Calculated properties

Experimentally, MnP (Pnma) has an ordered moment of 1.29 μB (for Mn, roughly, in the ferromagnetic phase).
Task: estimate the rVV10 result for B31 manganese monophosphide.
Answer: mean density of states in a window of roughly ±0.2 eV centred on E_F 0.550 states/eV per atom, spin polarisation in the vicinity of the Fermi level -47.69 % and largest local magnetic moment (spin contribution) 1.455 μB

When FeAl (Pm-3m) is measured, the ordered moment is 0 μB (for Fe).
Task: estimate the GGA-PBE result for FeAl [Pm-3m].
Answer: mean density of states in a window of roughly ±0.2 eV centred on E_F 1.116 states/eV per atom, average Fermi velocity 3.041 10⁵ m/s, spin polarisation in the vicinity of the Fermi level -77.22 % and largest local magnetic moment (spin contribution) 0.748 μB

Q: What does BLYP give for the (110) surface plane of Fe-Co-Pd compound Fe2CoPd [P4/mmm] (7.8 Å thick layer)?
A: The mean density of states in a window of roughly ±0.2 eV centred on E_F is 0.885 states/eV per atom and the largest local magnetic moment (spin contribution) is 3.060 μB.

Q: What does r²SCAN give for the (100) surface plane of lanthanum copper germanide LaCu2Ge2 [I4/mmm] (4.2 Å thick layer) (remark: doubtful)?
A: The mean density of states in a window of roughly ±0.2 eV centred on E_F is 0.310 states/eV per atom.